crystal  symmetry  case  observed  method  remark  result
olivine Tm2ZnS4  -  at the r2SCAN geometry  band gap = 3.6 eV (olivine type)  HISS  4f levels left out  theoretical energy band gap 3.8 eV
tetragonal Pd1 Se1  P4_2/mbc  -  -  HSEsol  -  theoretical smallest direct gap 1.01 eV
CeVO4  I41/amd  -  bulk modulus = 112 GPa (powder, high-pressure XRD)  PET-OMat, Reuss's bound at 300 K, on a structure that the potential relaxed and DFT didn't  -  bulk modulus 87 GPa
chalcopyrite TlCuSe2  -  at the r2SCAN geometry  -  HSE06 with spin-orbit coupling  -  theoretical energy band gap 0.0 eV
L12 FePt3  -  -  volume = 14.42 Å³/atom (diffraction)  r²SCAN+rVV10  -  mean atomic volume 14 Å³ per atom
phenacite-type Li2WO4  -  -  a = 14.361, c = 9.602 Å (phenakite type, single crystal, X-ray diffraction)  rVV10  -  a 14.401 Å; cell length c 9.611 Å
FeBr2  P-3m1  -  cohesive energy = 3.09 eV per atom (heats of formation)  DFT-r2SCAN  -  cohesive energy (E_c) 3.16 eV per atom
B1 PbS  -  lattice parameters and atomic positions from r2SCAN+rVV10  band gap = 0.42 eV (NaCl type)  HISS  -  theoretical energy band gap 1.0 eV
wurtzite-derived Zn2PN3  -  -  a = 9.378, b = 5.477, c = 4.924 Å (powder X-ray diffraction, on the paper's own axes)  DFT-HSE06  -  a 9.355 Å; lattice parameter b 5.460 Å; cell length c 4.923 Å
tetragonal Ni3P  -  -  -  RPBE  -  single-crystal elastic constant C33 252 GPa; single-crystal elastic constant C44 58.0 GPa; single-crystal elastic constant C66 69.2 GPa
tetragonal Co1 Ga3  P4_2/mnm  -  a = 6.26, c = 6.48 Å (Co1 Ga3 type, tP16)  vdW-DF2  -  a 6.487 Å; cell length c 6.824 Å
SiB6  Pm-3m  -  a = 4.13 Å (diffraction)  r²SCAN+D4  -  a 4.117 Å